Computed values

| formula | space group | case | functional | remark | result | experimental value |
|---|---|---|---|---|---|---|
| Pb<sub>2</sub>ZrSnO<sub>6</sub> (lead zirconium tin oxide) | Pmm2, no. 25 | - | MACE-MPA-0 (machine-learned potential) | - | mean atomic volume 14.7 Å3/atom | - |
| SnSi<sub>3</sub>C<sub>2</sub>Ge<sub>2</sub> | Cm, no. 8 | - | PBEsol | - | unit-cell parameter a 11.90 Å; b-axis length 3.578 Å; unit cell dimension c 6.313 Å; ρ<sub>calc</sub> 4.653 g/cm3; average nearest-neighbor distance 2.069 Å; conventional unit-cell parameter β 98.78 degrees | - |
| Y<sub>2</sub>CdSe<sub>4</sub> (yttrium cadmium selenide) | P3m1, no. 156 | P3m1-type order, 25% pairs of dissimilar atoms | r2SCAN | doubtful: it includes the strain energy of another functional's geometry | E<sub>f</sub> -1.41 eV per atom | - |
| PtPdSi<sub>2</sub> (platinum palladium silicide) | Pmn2<sub>1</sub>, no. 31 | uniaxially strained by +2.4% along [100], zero transverse strain | PBE | - | D(E) averaged from about 0.2 eV below to about 0.2 eV above E<sub>F</sub> 0.249 states/eV per atom; E<sub>strained</sub> − E<sub>unstrained</sub> 5.642 meV per atom; stress along the uniaxial loading direction (positive for tension) 4.804 GPa | - |
| zinc-blende BP | F-43m, no. 216 | - | HSE06 | - | calculated lowest direct bandgap 4.390 eV | BP (F-43m): smallest direct gap 4.25 eV (film, photo- and electroreflectance) |
| InGaAl2N4 | Pm | - | PBE | - | average electron effective mass 0.21 m₀ | - |
| Mo<sub>2</sub>RuCuAl<sub>8</sub> intermetallic | Pmm2, no. 25 | -1% equibiaxial strain in (001) | PBEsol | - | D(E) averaged from about 0.4 eV below to about 0.4 eV above E<sub>F</sub> 0.467 states/eV per atom; E<sub>strained</sub> − E<sub>unstrained</sub> 3.513 meV per atom; mean in-plane stress σ<sub>∥</sub> (positive = tensile) -3.254 GPa | - |
| MgO (magnesium oxide) | P4<sub>2</sub>/mnm, no. 136 | same cell size and shape as ZnO | PBEsol | - | lowest optical-branch frequency at the BZ center (negative for an imaginary mode) 102.1 cm^-1 | - |
| 4H-SnS<sub>2</sub> | P6<sub>3</sub>mc, no. 186 | - | r2SCAN+D3(BJ) | - | mean atomic volume 22.9 Å3/atom | - |
| TaNb<sub>3</sub>C<sub>2</sub>N<sub>2</sub> | Cm, no. 8 | uniaxial strain ε = +2% along [010] | LDA | - | mean atomic volume 12.4 Å3/atom | - |
| AuLi<sub>3</sub> intermetallic | P4/mmm, no. 123 | - | PBEsol | - | E<sub>f</sub> 0.02 eV per atom | - |
| NaFeSn | P63/mmc | - | PBE | not the ground state | total magnetic moment per atom 0.89 μB per atom | - |
| B2 CoAl | - | - | PBE | - | C44 141.3 GPa; Poisson's ratio (Hill) 0.246; aggregate compressional wave velocity V<sub>P</sub> 7.280 km/s; isotropic aggregate V<sub>S</sub> 4.222 km/s; Debye temperature Θ<sub>D</sub> from the average sound velocity 616.3 K | Debye temperature 630 K (calorimetric, adiabatic low-temperature calorimetry) |
| PbZrO<sub>3</sub> (lead zirconium oxide) | Amm2, no. 38 | uniaxial strain ε = -2.4% along [100] | PBE | - | reciprocal of the direction-averaged inverse hole effective mass 0.580 m₀; E<sub>strained</sub> − E<sub>unstrained</sub> 4.979 meV per atom; stress along the uniaxial loading direction (positive for tension) -4.342 GPa | - |
| GaBAsP | R3m, no. 160 | uniaxial strain ε = +0.75% along [1-100] | r2SCAN+rVV10 | - | calculated E<sub>gap</sub> 0.88 eV | - |
| Tl<sub>2</sub>Ge<sub>2</sub>Cl<sub>3</sub>Br<sub>3</sub> | P-4m2, no. 115 | - | PW91 | - | calculated E<sub>gap</sub> 0.31 eV | - |
| YSc<sub>2</sub>In<sub>3</sub>N<sub>6</sub> (yttrium scandium indium nitride) | C2, no. 5 | - | PBEsol | - | average electron effective mass 0.20 m₀ | - |
| Pd<sub>3</sub>NiGe<sub>2</sub>Si<sub>2</sub> | Pm, no. 6 | - | MACE-MPA-0 (machine-learned potential) | - | arithmetic mean of the Voigt and Reuss shear moduli 52.91 GPa; polycrystalline Young's modulus (Hill) 139.6 GPa | - |
| ScLuAlInO<sub>6</sub> | R3, no. 146 | same cell size and shape as ScGaAlInO<sub>6</sub> | RPBE | - | calculated E<sub>gap</sub> 4.08 eV | - |
| BaRu<sub>3</sub>O<sub>6</sub> (barium ruthenium oxide) | R3m, no. 160 | - | PBEsol | doubtful: the cell's symmetry or starting geometry may have kept it from a lower structure | total magnetic moment per atom 0.09 μB per atom | - |
| BaSrRu2O6 | Amm2 | - | PW91 | doubtful | total magnetic moment per atom 0.04 μB per atom | - |
| InAl<sub>2</sub>As<sub>3</sub> (indium aluminum arsenide) | P3m1, no. 156 | -1% equibiaxial strain in (0001) | r2SCAN | - | E<sub>strained</sub> − E<sub>unstrained</sub> 2.403 meV per atom; mean in-plane stress σ<sub>∥</sub> (positive = tensile) -1.566 GPa | - |
| NaLiSO | P3m1, no. 156 | - | PBE | - | mean atomic volume 17.1 Å3/atom | - |
| Cs<sub>2</sub>SiSe<sub>3</sub> | C2/m, no. 12 | under +1.8% shear between [001] and [010] | HSE06 | - | calculated lowest direct bandgap 3.251 eV | - |
| As2STe2 | - | sheet | HSE03 | - | calculated E<sub>gap</sub> 0.99 eV | - |
| antifluorite Mg<sub>2</sub>Pb | - | under 4.5 GPa | PET-OMAD-S (machine-learned potential) | - | mean atomic volume 24.1 Å3/atom | Mg2Pb (Fm-3m) at ambient pressure: volume 26.62 Å³/atom (diffraction) |
| tau-AlMn | P4/mmm | - | PBEsol | without LO-TO splitting | highest-frequency Γ mode without LO–TO splitting 340 cm^-1 | - |
| HfZr<sub>3</sub>O<sub>8</sub> (hafnium zirconium oxide) | Amm2, no. 38 | -0.5% equibiaxial strain in (010) | HSE06@PBE | - | calculated E<sub>gap</sub> 6.15 eV | - |
| Cd<sub>2</sub>Mg<sub>2</sub>S<sub>3</sub>Te | P3m1, no. 156 | - | PBE | - | C13 32.36 GPa; C33 76.41 GPa; C44 13.79 GPa; Poisson's ratio (Hill) 0.345; aggregate compressional wave velocity V<sub>P</sub> 4.240 km/s; isotropic aggregate V<sub>S</sub> 2.063 km/s | - |
| Na<sub>3</sub>Li<sub>3</sub>CdBr<sub>8</sub> (sodium lithium cadmium bromide) | C2/m, no. 12 | +0.75% equibiaxial strain in (100) | PBEsol | doubtful | reciprocal of the direction-averaged inverse hole effective mass 1.426 m₀ | - |
| TiGeSiO<sub>6</sub> | P2, no. 3 | uniaxially strained by -3.6% along [001], zero transverse strain | r2SCAN | - | calculated E<sub>gap</sub> 4.90 eV | - |
| La<sub>2</sub>CoAlO<sub>6</sub> (lanthanum cobalt aluminum oxide) | P4/mmm, no. 123 | - | PBE | - | E<sub>f</sub> -2.76 eV per atom | - |